DFT results

Crystal	Symmetry	Case	experiment	Theory	Remark	Result
Mg₂CdZnTe₄	Amm2	-	-	r²SCAN+D3(BJ)	-	hole mass (harmonic mean over directions) 0.391 m_e
SnPbSi	P3m1	-	-	r2SCAN	-	energy of formation 0.24 eV per atom
BaPb₃F₈	Pm3̄m	-	-	PET-MAD-S 1.6 (machine-learned potential)	-	bulk modulus 72 GPa
SnGe₅N₈	Pm	-	-	HSE06	-	mean electron mass 0.25 electron masses
LaRuGe3	I4mm	-	-	r2SCAN	-	resistivity times mean free path, ρλ (along c) 12.58 10⁻¹⁶ Ω m²
TiPt₂Se₄Te₂	P3̄m1	ε_[112̄0] = -2%, uniaxial	-	LDA	-	density of states within about 0.2 eV of the Fermi level 0.499 states/eV per atom; largest spin moment on one atom 0.000 μB
ZnHg₃S₃Te	Pmn2₁	-	-	r²SCAN+SOC	-	volume 26.1 Å³ per atom
SrSc2O4	Ama2	-	-	MN15-L	-	calculated smallest direct gap 3.299 eV
Li2O	Fm-3m	+2.4% biaxial strain in the (110) plane, other dimensions held	unstrained Li2O (antifluorite, Fm-3m): highest zone-centre phonon = 520 cm⁻¹ (powder, Raman spectroscopy)	r2SCAN	without LO-TO splitting	top optical phonon 528 cm⁻¹
ReTiMoS6	P3m1	-	-	MS-B86bl	doubtful: it includes the strain energy of another functional's geometry	energy of formation -0.64 eV per atom
Pt2CuAl	Pmmm	-	-	TM	-	calculated band gap 0.00 eV
Sc₂Hf₂O₇	C2/m	-	-	TASK	-	hole mass (harmonic mean over directions) 2.176 m_e
ZrNbAs	I4/mmm	-1.6% biaxial strain parallel to (001)	-	HSE06	-	density of states within about 0.2 eV of the Fermi level 0.483 states/eV per atom; mean in-plane stress, positive in tension -4.827 GPa
HfSi₃C₄	P4̄m2	-	-	LDA	doubtful	hole mass (harmonic mean over directions) 0.741 m_e
Al₇P₅As₂	R3m	-	-	PBEsol	-	mean electron mass 0.32 electron masses
NbAu	P4/mmm	-	-	PBEsol	-	volume 17.0 Å³ per atom